MACE-MPA-0 (machine-learned potential) gives trigonal ordered Mg$_{0.25}$Cd$_{0.375}$Zn$_{0.375}$O (P3m1) a volume of 14.0 Å³ per atom.

DFT-PBEsol predicts that hexagonal In$_2$Ag (P6/mmm) has a volume of 22.4 Å³ per atom. Measurements on In2Ag (I4/mcm) find a volume of 22.17 Å³/atom (diffraction).

PET-OMAD-S (machine-learned potential) predicts that tetragonal NbHfPb$_2$O$_6$ (P4/mmm) (P4/mmm order with 67% unlike pairs) has a volume of 13.5 Å³ per atom.

MACE-MPA-0 (machine-learned potential) gives NiPb3P4 (I-42m) (at 4 GPa) a volume of 24.6 Å³ per atom.

SevenNet-0 (machine-learned potential) gives cubic inverse perovskite Ca$_3$GeO a volume of 21.3 Å³ per atom. Experiment gives it a volume of 21.14 Å³/atom (diffraction).

RPBE predicts that tetragonal ordered In$_{0.5}$Ga$_{0.5}$N (P$\bar{4}$m2) has a volume of 14.1 Å³ per atom.

MACE-MPA-0 (machine-learned potential) gives Heusler SnMnNi$_2$ (-0.8% biaxial strain in the (111) plane) a volume of 13.8 Å³ per atom. When unstrained SnMnNi2 (Fm-3m) is measured, the volume is 13.85 Å³/atom (diffraction).

SevenNet-l3i5+D3(BJ) (machine-learned potential) gives rhombohedral AlInO$_3$ (R32) (+2% biaxial strain in the (10-10) plane) a volume of 11.0 Å³ per atom.